Task: estimate the HSE06 result for Mg2Pb5Se2Te5 (space group R3m, no. 160) (biaxially strained by +0.5% in the (0001) plane).
Answer: theoretical bandgap 0.90 eV

Task: estimate the LDA result for Cu3MnTi4 (space group P4/mmm, no. 123).
Answer: theoretical bandgap 0.00 eV

Q: What does mBEEF give for AuNa3Te2 (space group I4_132, no. 214) (+2.4% [111] uniaxial strain)?
A: The theoretical bandgap is 2.69 eV.

Q: What does MVS give for Ga3BPAs2Sb (space group P1, no. 1)?
A: The theoretical bandgap is 1.13 eV.

Task: estimate the WC result for Zn3Pb3S4Te2 (space group P3m1, no. 156).
Answer: theoretical bandgap 0.00 eV

Q: What does PBEsol give for HfAu2S2Se (space group C2/m, no. 12)?
A: The theoretical bandgap is 0.15 eV.

Task: estimate the BLYP result for Ga4AlB3N8 (space group Pmm2).
Answer: theoretical bandgap 3.04 eV

Task: estimate the HSE06 result for CuLi2AsS4 (space group Pc, no. 7).
Answer: theoretical bandgap 2.45 eV

Q: What does r2SCAN+rVV10 give for GaY2Sc2N5 (space group R-3m, no. 166)?
A: The theoretical bandgap is 0.71 eV.

Q: What does r2SCAN0 give for wurtzite indium(III) arsenide (space group P6_3mc, no. 186) (sheared by +2.25% between the [0001] and [1-100] axes)?
A: The theoretical bandgap is 1.42 eV.
In the lab, InAs (wurtzite, P63mc) shows a band gap of 0.44 eV (nanostructure, 300 K, polarized photocurrent spectroscopy).

Q: What does PBEsol give for PtRuMoNb (space group F-43m, no. 216)?
A: The theoretical bandgap is 0.00 eV.

Task: estimate the DD-PBE0 result for SnCa3O5 (space group I4/mcm, no. 140).
Answer: theoretical bandgap 3.12 eV

Task: estimate the HSE12s+SOC result for Ir4ScMg (space group F-43m, no. 216).
Answer: theoretical bandgap 0.00 eV

Q: What does r2SCAN+rVV10 give for BaAg2 (space group Imma) (on the lattice of BaZn2)?
A: The theoretical bandgap is 0.00 eV.

Task: estimate the HSE06 result for TiZrHf6O2 (space group P4/mmm, no. 123).
Answer: theoretical bandgap 0.00 eV

Task: estimate the GW (G0W0 from PBEsol) result for M-carbon (C).
Answer: theoretical bandgap 4.84 eV
As measured, C (diamond, Fd-3m) has a band gap of 5.5 eV (bulk).

Task: estimate the optB88-vdW result for Nb2Ta3C5 (space group Immm, no. 71) (biaxially strained by +0.75% in the (010) plane).
Answer: theoretical bandgap 0.00 eV

Task: estimate the SCAN result for Fe3C (space group P6322) (-0.75% biaxial strain in the (0001) plane).
Answer: theoretical bandgap 0.00 eV
When unstrained Fe3C (Pnma) is measured, the band gap is 0 eV (a metal, no gap).

Q: What does PBEsol+DMFT give for PdO2F2 (space group P-1)?
A: The theoretical bandgap is 1.31 eV.

Task: estimate the PBEsol result for TaAs2PO10 (space group Fmmm, no. 69) (pressure: 8 GPa).
Answer: theoretical bandgap 1.14 eV

Q: What does HISS give for SnMo3Nb3Ge (space group R3, no. 146)?
A: The theoretical bandgap is 0.00 eV.

Q: What does HSE06 give for silver chromium thiophosphate (space group P2/c, no. 13) (+1.2% [001] uniaxial strain) (remark: not the ground state; doubtful: the step to a band edge, which was taken from another method's bands, may not hold here)?
A: The theoretical bandgap is 2.13 eV.
In the lab, unstrained AgCrP2S6 (P2/c) shows an optical gap of 1.32 eV (300 K, absorption onset from transmission and reflection).

Task: estimate the HSE06 result for AlPt2SrGe (space group P4/nmm, no. 129) (in the unit cell of SrPt2SnGe).
Answer: theoretical bandgap 0.00 eV

Q: What does AM05 give for hexagonal Ni2In (space group P63/mmc)?
A: The theoretical bandgap is 0.00 eV.

Task: estimate the HSE06 result for tetragonal triuranium silicide (biaxially strained by +2.4% in the (100) plane).
Answer: theoretical bandgap 0.00 eV
In experiments on unstrained U3Si (I4/mcm), the band gap is 0 eV (metallic, no gap).

Task: estimate the LDA+U result for VSnF5 (space group Immm, no. 71) (ferromagnetically ordered).
Answer: theoretical bandgap 1.85 eV

Task: estimate the HLE17 result for C13H16Ru (space group P2_12_12_1, no. 19) (pressure: 2 GPa).
Answer: theoretical bandgap 3.30 eV

Q: What does HSE06+D3 give for Se2S (space group C2) (remark: doubtful: it relaxed to a cell whose proportions differ from the given one's by over 8%)?
A: The theoretical bandgap is 2.50 eV.

Task: estimate the HSE06+D3 result for CH3Cl3Sn (space group Pnma) (at 3 GPa).
Answer: theoretical bandgap 5.10 eV

Q: What does PBEsol give for Ag6Si (space group P4/mmm, no. 123)?
A: The theoretical bandgap is 0.00 eV.

Q: What does r²SCAN give for α-Bi2SeO5?
A: The theoretical bandgap is 3.39 eV.

Q: What does evGW@r2SCAN give for Sr2Pb3O8 (space group C2/m)?
A: The theoretical bandgap is 2.88 eV.